DFT results

[r2SCAN with independent particles and r2SCANh's gap, at long wavelengths] Al2SbP (I-42d), gap: own, wavelength: 589, thickness: 500: long-wavelength refractive index (IPA) = 2.93, independent-particle birefringence Δn in the long-wavelength limit = 0.015
[r2SCAN+rVV10 with independent particles and G0W0's gap, at long wavelengths] Ag2BeSiS4 (I-4), gap: G0W0, wavelength: 248, thickness: 500: long-wavelength refractive index (IPA) = 2.37, independent-particle birefringence Δn in the long-wavelength limit = 0.079
[r2SCAN with independent particles and HSE06's gap, at long wavelengths] cubic scandium sesquioxide (Ia-3, cubic), gap: HSE06, wavelength: 589, thickness: 500: long-wavelength refractive index (IPA) = 1.976, independent-particle birefringence Δn in the long-wavelength limit = 0.000; vs experiment: refractive index 1.9943 (single crystal, at 589.3 nm, small-prism refractometry)
[r2SCAN+U with independent particles and HSE06's gap, at long wavelengths] cubic zirconium pyrovanadate (Pa-3, cubic), gap: HSE06, wavelength: 248, thickness: 500: long-wavelength refractive index (IPA) = 1.95, independent-particle birefringence Δn in the long-wavelength limit = 0.000
[r2SCAN with independent particles and HSE06's gap, at long wavelengths] Sr5W3O14 (Cc), gap: HSE06, wavelength: 532, thickness: 500: long-wavelength refractive index (IPA) = 2.03, independent-particle birefringence Δn in the long-wavelength limit = 0.064
[r2SCAN+U with independent particles and HSE06's gap, at long wavelengths] Pr2CuFeO6 (P2_1/c, monoclinic), gap: HSE06, wavelength: 589, thickness: 30: long-wavelength refractive index (IPA) = 2.83, independent-particle birefringence Δn in the long-wavelength limit = 0.053
[r2SCAN+U with independent particles and r2SCAN+U's gap, at long wavelengths] Fe2O2(TeO3) (P2_1/c, monoclinic), gap: own, wavelength: 413, thickness: 200: long-wavelength refractive index (IPA) = 2.33, independent-particle birefringence Δn in the long-wavelength limit = 0.063
[r2SCAN with independent particles and HSE06's gap, at long wavelengths] cubic perovskite strontium titanium trioxide, gap: HSE06, wavelength: 589, thickness: 500: long-wavelength refractive index (IPA) = 2.23, independent-particle birefringence Δn in the long-wavelength limit = 0.000; vs experiment: refractive index 2.49 (average index, visible); SrTiO3 (phase not stated): size of the birefringence 0.001 (single crystal, 99% 18O-substituted, ferroelectric, approximate low-temperature maximum, zero field, rotating analyzer)
[r2SCAN with independent particles and r2SCANh's gap, at long wavelengths] CaAg2SiSe4 (I222, orthorhombic), gap: own, wavelength: 589, thickness: 500: long-wavelength refractive index (IPA) = 2.561, independent-particle birefringence Δn in the long-wavelength limit = 0.202
[r2SCAN+U with independent particles and HSE06's gap, at long wavelengths] Cu3ZnV4O14 (P1, triclinic), gap: HSE06, wavelength: 589, thickness: 500: long-wavelength refractive index (IPA) = 2.06, independent-particle birefringence Δn in the long-wavelength limit = 0.185
[r2SCAN with independent particles and HSE06's gap, at long wavelengths] Ba3SiO5 (tribarium silicate) (I4/mcm, tetragonal), gap: HSE06, wavelength: 589, thickness: 500: long-wavelength refractive index (IPA) = 1.844, independent-particle birefringence Δn in the long-wavelength limit = 0.008
[r2SCAN with independent particles and HSE06's gap, at long wavelengths] Gd3InO6 (Ia-3), gap: HSE06, wavelength: 589, thickness: 500: long-wavelength refractive index (IPA) = 1.973, independent-particle birefringence Δn in the long-wavelength limit = 0.000
[r2SCAN with independent particles and r2SCANh's gap, at long wavelengths] Ba3Sn2O7 (I4/mmm), gap: own, wavelength: 589, thickness: 500: long-wavelength refractive index (IPA) = 1.97, independent-particle birefringence Δn in the long-wavelength limit = 0.022
[r2SCAN with independent particles and HSE06's gap, at long wavelengths] perovskite YGaO3 (Pnma, orthorhombic), gap: HSE06, wavelength: 589, thickness: 500: long-wavelength refractive index (IPA) = 1.97, independent-particle birefringence Δn in the long-wavelength limit = 0.029
[r2SCAN with independent particles and G0W0's gap, at long wavelengths] MgScO(BO3) (Pnma, orthorhombic), gap: G0W0, wavelength: 589, thickness: 500: long-wavelength refractive index (IPA) = 1.71, independent-particle birefringence Δn in the long-wavelength limit = 0.014
[r2SCAN with independent particles and HSE06's gap, at long wavelengths] Bi2SiO5 (Cmc21), gap: HSE06, wavelength: 248, thickness: 500: long-wavelength refractive index (IPA) = 2.11, independent-particle birefringence Δn in the long-wavelength limit = 0.068
[r2SCAN with independent particles and HSE06's gap, at long wavelengths] CuPt-ordered GaAlAs2 (R3m), gap: HSE06, wavelength: 193, thickness: 500: long-wavelength refractive index (IPA) = 3.03, independent-particle birefringence Δn in the long-wavelength limit = 0.010
[r2SCAN+D4 with independent particles and HSE06's gap, at long wavelengths] epsilon-silver vanadium oxide (C2/m, monoclinic), gap: HSE06, wavelength: 589, thickness: 500: long-wavelength refractive index (IPA) = 2.51, independent-particle birefringence Δn in the long-wavelength limit = 0.111
[r2SCAN with independent particles and r2SCANh's gap, at long wavelengths] Al2SiSe (I-42d), gap: own, wavelength: 589, thickness: 500: long-wavelength refractive index (IPA) = 2.914, independent-particle birefringence Δn in the long-wavelength limit = 0.045
[r2SCAN with independent particles and HSEsol's gap, at long wavelengths] Ba3Al2Sb4 (Pnma, orthorhombic), gap: own, wavelength: 589, thickness: 500: long-wavelength refractive index (IPA) = 3.237, independent-particle birefringence Δn in the long-wavelength limit = 0.120
[r2SCAN+U with independent particles and HSE06's gap, at long wavelengths] VO (vanadium(II) oxide) (Pmmn, orthorhombic), gap: HSE06, wavelength: 589, thickness: 500: long-wavelength refractive index (IPA) = 2.29, independent-particle birefringence Δn in the long-wavelength limit = 0.098
[r2SCAN with independent particles and HSE06's gap, at long wavelengths] Ag2SnSeS2 (Cc, monoclinic), gap: HSE06, wavelength: 589, thickness: 500: long-wavelength refractive index (IPA) = 2.81, independent-particle birefringence Δn in the long-wavelength limit = 0.159